DFT results

| Formula | Symmetry | Case | Method | Remark | Result | lab value |
|---|---|---|---|---|---|---|
| Mg3BN3 | P4/mmm | started as P4/mmm | DFT-PBEsol | without LO-TO splitting | highest phonon wavenumber at q = 0 (without LO–TO splitting) 1740 cm^-1 | - |
| Pt5 W1 | #189 | P = 6 GPa | DFT-HSE06 | - | density of states N(E) averaged over approximately E$_{F}$ ± 0.2 eV 0.783 states/eV per atom | - |
| Pt2Cu3Ag3 | Fmmm | - | rev-vdW-DF2 | - | cell volume per atom 14.7 Å^3/atom | - |
| Ba4 Cl3 I2 Sb1 | #8 | - | r2SCAN+D3(BJ) | - | formation energy -2.34 eV/atom | - |
| Zr4C3N | Cmmm | - | MACE-MPA-0 (machine-learned potential) | - | formation energy -1.14 eV/atom | - |
| rhombohedral potassium niobate | #160 | (10-10) in-plane biaxial strain of -0.5% | DFT-PBEsol | - | cell volume per atom 12.8 Å^3/atom | unstrained KNbO3 (P4mm): volume = 12.98 Å³/atom (diffraction) |
| O1 S2 Sb1 Y1 | #129 | - | r2SCAN+D3(BJ) | without LO-TO splitting | highest phonon wavenumber at q = 0 (without LO–TO splitting) 548 cm^-1 | - |
| H4SnP2F2 | C2/m | - | DFT (LDA) | - | lowest zone-center optical phonon frequency (negative if imaginary) 32.46 cm^-1 | - |
| MgAl2GeO6 | R3 | - | DFT-PBEsol | - | hole effective mass (harmonic mean over directions) 2.069 m_0; isotropic shear modulus μ (Hill approximation) 125.0 GPa; Hill Young's modulus E$_{H}$ 313.1 GPa; C$_{11}$ 401.3 GPa; C$_{12}$ 147.3 GPa | - |
| rock-salt yttrium nitride | - | under uniaxial strain of +1.5% in the [001] direction | DFT-PBEsol | - | cell volume per atom 14.4 Å^3/atom | unstrained YN (Fm-3m): volume = 14.50 Å³/atom (diffraction) |
| TaNi2B4 | Immm | - | DFT-HSE06 | - | density of states N(E) averaged over approximately E$_{F}$ ± 0.2 eV 0.244 states/eV per atom | - |
| Pt1 Ti3 | #223 | - | SCAN+rVV10 | - | density of states N(E) averaged over approximately E$_{F}$ ± 0.2 eV 1.151 states/eV per atom | - |
| strontium peroxide (SrO$_{2}$) | #15 | - | DFT-HSE06 | - | calculated band-gap energy 4.99 eV | - |
| ordered Hf$_{0.5}$Zr$_{0.5}$MoSi | #107 | - | DFT-PBEsol | - | C$_{33}$ 343.1 GPa; C$_{44}$ 86.40 GPa; ν$_{H}$ 0.386 | - |
| MgHg2Te3 | Imm2 | - | DFT-r2SCAN | - | lowest zone-center optical phonon frequency (negative if imaginary) 21.34 cm^-1 | - |
| ordered InP$_{0.25}$As$_{0.25}$Sb$_{0.5}$ | #160 | P = 0.5 GPa | DFT-r2SCAN | - | calculated band-gap energy 0.00 eV | - |
| Sc2 Se2 Te1 | #71 | - | DFT (LDA) | - | formation energy -1.60 eV/atom | - |
| NiAs-type aluminum arsenide | - | +2% [0001] uniaxial strain, lateral dimensions fixed | DFT-r2SCAN | without LO-TO splitting | highest phonon wavenumber at q = 0 (without LO–TO splitting) 386 cm^-1 | unstrained AlAs (zinc blende, F-43m): highest zone-centre phonon = 363 cm⁻¹ (Raman) |
| Ag2 Ca1 Mg1 | #12 | - | DFT-HSE06 | - | density of states N(E) averaged over approximately E$_{F}$ ± 0.4 eV 0.413 states/eV per atom | - |
| TiAg | P-6m2 | 1 + 1 superlattice | DFT-r2SCAN | - | cell volume per atom 16.9 Å^3/atom | TiAg (P4/mmm): volume = 17.17 Å³/atom (diffraction) |
| ordered Cs$_{0.5}$Na$_{0.5}$CdSb | #164 | - | DFT-HSE06 | - | C$_{33}$ 24.34 GPa; C$_{44}$ 12.10 GPa; ν$_{H}$ 0.248; longitudinal wave velocity of the polycrystalline aggregate 2.933 km/s; S-wave velocity of the polycrystalline material 1.699 km/s; Θ$_{D}$ (elastic) 174.9 K | - |
| Ba1 Po3 S1 Sr5 Te2 | #8 | - | DFT-r2SCAN | - | formation energy -1.96 eV/atom | - |
| S5 Se1 Sn3 | #156 | - | vdW-DF-cx | - | calculated minimum direct band gap 1.279 eV | - |
| SrPtAl | P-62m | - | DFT-PBEsol | - | density of states N(E) averaged over approximately E$_{F}$ ± 0.2 eV 0.492 states/eV per atom; isotropic shear modulus μ (Hill approximation) 29.82 GPa; Hill Young's modulus E$_{H}$ 79.53 GPa; C$_{11}$ 101.1 GPa; C$_{12}$ 63.77 GPa; C$_{13}$ 62.68 GPa | - |